DFT results

We ran PBE on GaBiYN3 (space group P3m1) and found that its directional harmonic mean hole mass ⟨1/m$_h$*⟩⁻¹ is 0.270 mₑ.

We ran MACE-MPA-0+D3(BJ) (machine-learned potential) on Cs2PbSnBr6 (space group Fm-3m) (+0.8% uniaxial strain along [001]) and found that its energy relative to the unstrained structure is 0.357 meV/atom and its uniaxial stress (tension positive) is 0.346 GPa.

We ran PET-MAD-S 1.6 (machine-learned potential) on ZrTi3Nb2N6 (space group P4/mmm) (+1.5% uniaxial strain along [100]) and found that its average volume per atom is 10.5 Å^3/atom.

When In$_2$AlGaN$_4$ (space group P3m1) (+1.6% [11$\bar{2}$0] uniaxial strain) is calculated with PBEsol, the directional harmonic mean hole mass ⟨1/m$_h$*⟩⁻¹ is 0.258 mₑ, the energy relative to the unstrained structure is 1.971 meV/atom and the uniaxial stress (tension positive) is 3.080 GPa.

We ran rev-vdW-DF2 on PAsO$_4$ (space group Pnma) (-0.8% equibiaxial strain in (001)) and found that its computed direct band gap is 4.829 eV.

When Si5C3 (space group Pm) (+2% uniaxial strain along [100]) is calculated with r²SCAN, the average volume per atom is 12.9 Å^3/atom.

When MoPtMn$_2$ (space group F$\bar{4}$3m) is calculated with AM05, the computed energy band gap is 0.00 eV.

When Fe$_3$NiP$_4$ (space group Pm) is calculated with PBEsol, the lattice parameter a is 4.987 Å, the unit-cell edge length b is 3.211 Å, the c is 5.573 Å, the crystallographic density D$_x$ is 6.514 g/cm³, the mean nearest-neighbor separation is 2.198 Å and the ∠(a, c) of the conventional cell is 90.30 deg.

When Ti3Ta2Nb2N7 (space group R3m) (at 6 GPa) is calculated with rSCAN, the average volume per atom is 10.0 Å^3/atom.

When SnSb$_2$Se$_2$Te$_2$ (space group R$\bar{3}$m) is calculated with LDA, the single-crystal elastic constant C33 is 76.60 GPa, the single-crystal elastic constant C44 is 43.66 GPa, the Poisson's ratio (Hill) is 0.326, the longitudinal sound velocity v$_l$ (polycrystalline) is 3.636 km s⁻¹, the polycrystalline transverse sound velocity is 1.849 km s⁻¹ and the θ$_D$ from the mean sound velocity is 204.7 K.

When PtRuNi$_2$Si$_4$ (space group Pm) is calculated with PBE, the crystallographic density D$_x$ is 8.123 g/cm³, the mean nearest-neighbor separation is 2.360 Å, the lattice parameter a is 5.450 Å, the unit-cell edge length b is 3.195 Å, the c is 6.175 Å and the ∠(a, c) of the conventional cell is 90.47 deg.

We ran PBEsol on Pb$_3$Si$_5$ (space group Amm2) (strained +3.6% in shear between [001] and [010]) and found that its DOS near E$_F$ (about ±0.2 eV) is 0.269 states/eV per atom, its energy relative to the unstrained structure is 1.884 meV/atom and its shear stress is 0.694 GPa.

In experiments on NaBiO2 (C2/c), the volume is 15.60 Å³/atom (diffraction). We ran LDA on NaBiO$_2$ (space group P6$_3$/mmc) and found that its average volume per atom is 18.5 Å^3/atom.

When tetragonal perovskite strontium hafnate (uniaxially strained by +2.25% along [100], zero transverse strain) is calculated with PBE, the energy relative to the unstrained structure is 5.067 meV/atom and the uniaxial stress (tension positive) is 5.451 GPa.

We ran PBEsol on BaSc$_2$SnO$_6$ (space group R32) (pressure: 8 GPa) and found that its lattice parameter a is 5.594 Å, its c is 13.87 Å, its crystallographic density D$_x$ is 5.857 g/cm³, its mean nearest-neighbor separation is 2.033 Å, its shortest O–neighbor distance in the first coordination shell is 1.981 Å and its longest center-to-vertex distance in the O coordination polyhedron is 2.174 Å.

Measurements on unstrained AlP (F-43m) find a band gap of 2.5 eV (300 K). When aluminum phosphide (space group F$\bar{4}$3m) (in the AlAs lattice) is calculated with GW (G0W0@PBEsol), the computed energy band gap is 2.48 eV.